NbW₃S₂Se₆ [No. 156] by rev-vdW-DF2 -> DOS near EF (about ±0.4 eV) 0.248 states/eV per atom
ZrHfSiGe [Pmmm] by TPSS -> DOS near EF (about ±0.2 eV) 0.422 states/eV per atom, average band velocity magnitude at EF 4.254 10⁵ m/s
Y2BiP3 [P-6m2] by DFT-PBEsol -> volume 23.4 Å3/atom
manganese(II) bromide (MnBr₂) [No. 136] by vdW-DF-C09 (remark: not the ground state) -> total magnetic moment per atom 1.67 μB/atom
MoSn₃S₈ [No. 166], -3.6% biaxial strain parallel to (112̄0) by RPBE (remark: doubtful: the run may have ended in a false, metastable or unconverged electronic or spin state) -> total magnetic moment per atom 0.00 μB/atom
MnVSi₂ [No. 4] by DFT-PBEsol -> shortest bond length from Si to its first coordination sphere 2.245 Å, maximum first-shell bond length around silicon 2.901 Å
corundum-type gallium oxide by DFT-PBEsol -> volume 9.7 Å3/atom; vs expt.: Ga2O3 (C2/m): volume = 10.44 Å³/atom (273 K, diffraction)
TiPtSSe₃ [No. 156] by PBE+D3(BJ) -> ρ0λ along c 103.2 10⁻¹⁶ Ω m², Poisson's ratio (Hill) 0.244
galena (lead sulfide) by DFT-PBEsol -> incompressibility 60 GPa; vs expt.: bulk modulus = 52.88 GPa (galena, 298 K)
Na2BaMgP2O8 [P-3], -2.25% biaxial strain in the (0001) plane by DFT-PBE -> softest optical mode frequency at q = 0 (negative if unstable) 91.71 cm⁻¹, average ε∞ 2.802, n∞ (orientational average) 1.674, birefringence n∥ − n⊥ relative to the optic axis 0.000
titanium trisulfide (TiS₃), nanosheet by DFT-PBEsol -> ionization potential 5.37 eV
Rb₂Cr₂Al₂O₇ [No. 164] by PBE+U -> total magnetic moment per atom 0.00 μB/atom